First-principles data

| compound | symmetry | system | measured | functional | remark | result |
|---|---|---|---|---|---|---|
| L12 Cu$_3$Pd | - | started as P4/mmm (form 2) | volume 12.56 Å³/atom (diffraction) | MEAM (force field) | - | volume 12.0 Å³ per atom |
| Co$_2$FeNi$_2$Pt$_3$ | P4mm | - | - | MACE-MPA-0 (machine-learned potential) | - | bulk modulus 213 GPa |
| AlN$_4$Y$_3$ | P3m1 | - | - | DFT (PBEsol) | - | volume 15.9 Å³ per atom |
| MoRu$_3$ | Imm2 | -0.75% uniaxial strain along [001] | - | LAK | - | density of states within about 0.2 eV of the Fermi level 0.804 states/eV per atom; mean Fermi velocity 5.130 10⁵ m/s |
| CdGa$_2$Li | P2/m | - | - | MACE-MPA-0 (machine-learned potential) | - | formation energy -0.13 eV per atom |
| GaIn$_3$P$_4$ | Pmmm | at 4.5 GPa | - | DFT (PBEsol) | doubtful | density of states within about 0.2 eV of the Fermi level 0.374 states/eV per atom |
| GaInS$_2$ | P$\bar{6}$m2 | -1.5% uniaxial strain along [0001] | - | PBE+D3(BJ) | - | volume 23.6 Å³ per atom |
| AgMn$_2$O$_4$ | Fd$\bar{3}$m | - | - | PBE+U | - | formation energy -1.53 eV per atom |
| AuB$_3$P$_3$ | Pm | - | - | SCAN | - | density of states within about 0.2 eV of the Fermi level 0.154 states/eV per atom |
| GeO$_4$Si | I$\bar{4}$ | +0.75% biaxial strain in the (110) plane | - | HSE06@PBE | - | computed smallest direct gap 6.382 eV |
| HfN$_3$NbZr | I4mm | +1.6% biaxial strain in the (001) plane | - | DFT (PBE) | - | volume 11.9 Å³ per atom |
| HgMnS$_2$ | P3m1 | - | - | MACE-MPA-0 (machine-learned potential) | not the ground state | shear modulus (Hill average) 12.70 GPa; Young's modulus (Hill average) 34.93 GPa; elastic constant C11 62.22 GPa; elastic constant C12 40.21 GPa; elastic constant C13 33.73 GPa; elastic constant C33 80.02 GPa |
| HfO$_8$Sn$_3$ | Pmmm | - | - | BLYP | - | computed smallest direct gap 1.426 eV |
| InLiMg$_6$O$_8$ | P4/mmm | +0.75% biaxial strain in the (110) plane | - | DFT (PBE) | - | electron effective mass 0.37 electron masses |
| CdHgSTe | P3m1 | -1.5% biaxial strain in the (0001) plane | - | PBE0 | doubtful: the run may have ended in a false, metastable or unconverged electronic or spin state | computed smallest direct gap 0.681 eV |
| NbO$_{10}$Ta$_3$ | Cm | - | - | PBEsol0 | - | computed band gap 3.98 eV |